DFT results

We ran PET-OMat-S+D3(BJ) (machine-learned potential) on trigonal antimony triiodide and found that its formation enthalpy is -0.68 eV atom⁻¹. When it is measured, the formation enthalpy is -0.2601 eV/atom (hexagonal, 298 K).
We ran PBEsol on galena (lead(II) sulfide) and found that its atomic volume is 25.6 Å^3/atom. When it is measured, the volume is 26.06 Å³/atom (250 K, diffraction).
We ran LDA on Y2Ni8GaAl [Cmmm] and found that its calculated bandgap energy is 0.00 eV.
We ran PBEsol on LaTa3O9 [C2/m] and found that its minimum distance from La to its nearest neighbors is 2.601 Å and its longest La–X distance (X = first-shell neighbor) is 2.797 Å.
When ScInGa2O6 [R3] (biaxial ε∥ = +1.6%, (0001) plane) is calculated with PBEsol, the energy difference ΔE with respect to the unstrained lattice is 6.270 meV atom⁻¹ and the avg. in-plane stress (+ = tension) is 5.985 GPa.
When gahnite (zinc aluminate) (biaxial ε∥ = -0.8%, (001) plane) is calculated with PET-OMAD-S+D3(BJ) (machine-learned potential), the atomic volume is 9.3 Å^3/atom. As measured, unstrained ZnAl2O4 (Fd-3m) has a volume of 9.46 Å³/atom (diffraction).
We ran RPBE on Sb2Sn2O7 [Fd-3m] (remark: doubtful: it includes the strain energy of another functional's geometry) and found that its formation enthalpy is -1.17 eV atom⁻¹.
We ran LDA on Sr2FeOsO6 [P4/mmm] and found that its magnetic moment per atom is 0.48 μB per atom.
We ran r2SCAN on ordered Ge0.5Si0.5O2 [F-43m] (keeping the SnSiO4 lattice) and found that its average electron effective mass is 0.37 m_e.
When delafossite ScCuO2 [R-3m] (+2.4% uniaxial deformation along [0001], cell otherwise fixed) is calculated with PBE (remark: doubtful), the uniaxial stress σ (positive in tension) is 8.412 GPa.
When a sheet of Bi2Te2S (+1% biaxial strain in its plane) is calculated with PBEsol, the hole effective mass (harmonic mean over directions) is 0.353 m_e.
We ran PBEsol on TiTaHfCo9 [P4mm] and found that its atomic volume is 11.5 Å^3/atom.
When SbAlO3 [R3m] is calculated with PBE (remark: doubtful: it includes the strain energy of another functional's geometry), the formation enthalpy is -2.01 eV atom⁻¹.
We ran revPBE+D3(BJ) on ordered Sn1.5Ge0.5C [P3m1] (biaxial ε∥ = -1.2%, (0001) plane) and found that its density of states within about 0.4 eV of the Fermi energy is 0.177 states/eV per atom and its avg. in-plane stress (+ = tension) is -2.050 GPa.
We ran PBEsol on GeSi9 [R3m] and found that its formation enthalpy is 0.00 eV atom⁻¹.
When MgCdZnO3 [Cm] (+3% shear strain between [010] and [001]) is calculated with PBE+D3, the calculated lowest direct band-gap energy E_dir is 0.850 eV.
When SrCaFe2O6 [P4/mmm] (biaxial ε∥ = +1.5%, (100) plane) is calculated with PBE (remark: doubtful), the energy difference ΔE with respect to the unstrained lattice is 3.147 meV atom⁻¹.
We ran PBEsol on Ag3Cu3Al2 [R-3m] (biaxial ε∥ = -2.4%, (0001) plane) and found that its unit cell dimension a is 4.200 Å, its cell length c is 21.61 Å, its calculated density is 8.573 g/cm3, its mean NN distance is 2.542 Å, its minimum distance from Cu to its nearest neighbors is 2.498 Å and its longest Cu–X distance (X = first-shell neighbor) is 3.194 Å.
We ran PET-OMat-S (machine-learned potential) on Li2FeNi3O8 [R-3m] and found that its atomic volume is 9.8 Å^3/atom.
When ZrO2 [I41/amd] (on the lattice of NbO2) is calculated with PBEsol, the mean NN distance is 2.007 Å and the ⟨dNN⟩ (Zr site, 6-fold coordination) is 2.011 Å.
We ran PBE on Zr4CoPt3Si4 [Pm] and found that its formation enthalpy is -1.09 eV atom⁻¹.
We ran PBE on TlO4Cl [F-43m] (+0.75% biaxial strain in the (110) plane) and found that its atomic volume is 19.8 Å^3/atom. In the lab, unstrained TlO4Cl (F-43m) shows a volume of 18.36 Å³/atom (diffraction).
When Ba2ZnTeO6 [Fm-3m] (-1% biaxial strain in the (001) plane) is calculated with PBEsol, the energy difference ΔE with respect to the unstrained lattice is 1.466 meV atom⁻¹ and the avg. in-plane stress (+ = tension) is -1.677 GPa.
We ran PET-OMat-S (machine-learned potential) on Cd5SSe2Te2 [R3m] (biaxial ε∥ = -1.5%, (0001) plane) and found that its energy difference ΔE with respect to the unstrained lattice is 3.188 meV atom⁻¹ and its avg. in-plane stress (+ = tension) is -1.101 GPa.